Mn2O(PO4) (C2/c) was studied in HSE06, where its calculated smallest valence-to-conduction band separation at the same k-point equals 2.33 eV and its calculated density equals 3.99 g/cm^3. UO2Cl2 (#62) was studied in r²SCAN+rVV10, where its calculated density equals 5.47 g/cm^3, its energy above the convex hull of competing phases equals -82 meV atom⁻¹ and its E_coh equals 5.51 eV/atom. In the lab, it shows a density of 5.43 g/cm³. Fe2(NH3)2Se3 (#155) was studied in r2SCAN, where its mean atomic volume equals 16.9 Å³/atom. LiAlTiO4 (#26) was studied in r²SCAN+rVV10, where its mean atomic volume equals 9.4 Å³/atom. CsMo3Te6 (#2) was studied in r2SCAN, where its E_f equals -0.47 eV/atom. Within r²SCAN0, delta-AlO(OH) (#31) is found to have a calculated E_gap of 9.42 eV. PuNi3-type GdFe3 (R-3m) was studied in r2SCAN, where its mean atomic volume equals 16.0 Å³/atom. Experimentally, GdFe3 (R-3m) has a volume of 15.70 Å³/atom (diffraction). Zn4MnO2N3 (#1) was studied in HSE06, where its calculated smallest valence-to-conduction band separation at the same k-point equals 2.23 eV. Re3Ni3IrPt (#187) was studied in r2SCAN, where its calculated E_gap equals 0.00 eV. NbSiO4 (#141) was studied in PBE, where its maximum local moment m_max equals 0.51 μB, its magnetisation μ0M equals 0.00 T and its E(lowest non-FM order) − E(FM) equals -19 meV per magnetic atom. SrRu2As2 (#139) was studied in PBE (remark: metallic, and in good metals electrons carry most of the heat), where its electronic thermal conductivity at 300 K from the Wiedemann–Franz law (PBEsol) equals 20.00 W/m-K, its Debye average elastic wave velocity (vm) equals 2.52 km/s, its maximum sound velocity over all directions equals 5.40 km/s, its lowest elastic wave velocity along any direction equals 1.95 km/s, its characteristic acoustic impedance of the polycrystalline material equals 30.9 MRayl and its κ_min (Cahill, 300 K) equals 0.64 W/m-K. ZrTiNi4Si4 (P4/mmm) was studied in r2SCAN, where its net spin moment equals 0.00 μB per atom.